Simulation summary

According to HSE06, NbCoSi [F$\bar{4}$3m] has a bulk modulus of 217 GPa.
At the rVV10 level, SnGe3Se4 [Cm] shows an electron effective mass m* of 0.24 m_0.
According to PET-MAD-S 1.6+D3(BJ) (machine-learned potential), In$_{5}$AlAs$_{6}$ [P3m1] (-2.25% uniaxial deformation along [1$\bar{1}$00]) (remark: without LO-TO splitting) has an ω$_{max}$(Γ) of 371 cm^-1.
According to r2SCANh, In4AlP4As [Imm2] (+3% biaxial strain in the (010) plane) has a calculated E$_{g}$ of 1.29 eV.
According to PBEsol, Rb2CdZnP2 [P-6m2] has a volume of 27.6 Å3/atom.
According to DD-RSH-CAM+SOC, SrZnO$_{2}$ [R$\bar{3}$m] ((10$\bar{1}$0) in-plane biaxial strain of -1%) has a calculated direct gap E$_{g}$,dir of 6.176 eV. In the lab, SrZnO2 (Pnma) shows a band gap of 3.95 eV (nanostructure, optical absorption edge).
According to PBEsol, Sn$_{4}$Pb [I4/m] has a formation enthalpy of 0.00 eV/atom.
At the PBEsol level, SrCaRh4Sn4 [Cmmm] shows a polycrystalline longitudinal sound velocity of 4.235 km s⁻¹, a transverse acoustic velocity v$_{T}$ in polycrystalline form of 2.168 km s⁻¹ and a Debye temperature (elastic) of 259.4 K.
At the rev-vdW-DF2 level, M'-YTaO4 [P2/c] (-0.5% biaxial strain in the (010) plane) shows a calculated E$_{g}$ of 4.13 eV. In the lab, YTaO4 (P2/c) shows an optical gap of 5.1 eV (at an unstated temperature, from absorption and luminescence, on a powder).
At the r2SCAN level, Heusler VCo$_{2}$Al shows a ρ of 6.950 g cm⁻³, a nearest-neighbor distance averaged over all atoms of 2.477 Å, an a of 5.720 Å and a Co-site bond length averaged over the 8 nearest neighbours of 2.477 Å. When it is measured, a = 5.77 Å.
According to r2SCAN, MgSe [P4$_{2}$/mnm] (under 1.5 GPa) has a volume of 26.4 Å3/atom.
According to MS-PBEl, Ta5Cr [P-3m1] has an electronic density of states near the Fermi level (within about 0.2 eV) of 1.129 states/eV per atom.
According to HSE06+D3, CdI2-type SiS2 [P-3m1] has a volume of 18.3 Å3/atom. When SiS2 (I-42d) is measured, the volume is 21.34 Å³/atom (diffraction).
According to r2SCAN, TaW$_{2}$Mo$_{5}$ [I4/mmm] (remark: without LO-TO splitting) has an ω$_{max}$(Γ) of 262 cm^-1.
At the r2SCAN level, V2ReCuAs2 [Imma] shows a ρ of 9.557 g cm⁻³, a nearest-neighbor distance averaged over all atoms of 2.545 Å, an a of 5.295 Å, a b-axis lattice constant of 5.324 Å, a unit-cell edge length c of 12.36 Å and a mean bond length at the Cu site for 9-fold coordination of 2.648 Å.
According to PBEsol, Mg$_{2}$ZnO$_{3}$ [Cc] ((001) in-plane biaxial strain of +1.2%) has a calculated E$_{g}$ of 2.25 eV.
According to PBEsol, LiCu$_{2}$VSe$_{3}$S [Cm] has a volume of 22.5 Å3/atom.
At the TPSS level, RbH [R3m] shows a calculated E$_{g}$ of 3.46 eV. In experiments on RbH (Fm-3m), the optical gap is 4.91 eV (at an unstated temperature, by optical transmission).
At the r2SCAN level, PdNiGe [P4/nmm] (-0.5% uniaxial strain along [001]) shows a volume of 13.5 Å3/atom.
At the r2SCAN level, BeCd$_{3}$S$_{2}$Te$_{2}$ [Fmm2] shows an electron effective mass m* of 0.17 m_0.
At the HSE06+D3(BJ) level, GeBiTe$_{3}$ [R$\bar{3}$] (lattice parameters set to GeSbTe$_{3}$ values) shows a calculated direct gap E$_{g}$,dir of 0.644 eV.
At the r2SCAN level, SnPbGe$_{4}$ [Imm2] (+6.75% [010]/[100] shear strain) shows an electronic density of states near the Fermi level (within about 0.2 eV) of 0.137 states/eV per atom, an E$_{strained}$ − E$_{unstrained}$ of 8.818 meV atom⁻¹ and a shear stress σ$_{s}$ of 1.502 GPa.
At the MACE-MPA-0 (machine-learned potential) level, MnCo [Pm-3m] (+1.2% biaxial strain in the (110) plane) shows a lowest optical phonon frequency at Γ (imaginary shown as negative) of 202.7 cm^-1.
At the WC level, ScZrCuZn [P4mm] (lattice parameters set to ScZrAuZn values) shows an electronic density of states near the Fermi level (within about 0.2 eV) of 1.272 states/eV per atom and an average Fermi velocity of 1.800 10⁵ m/s.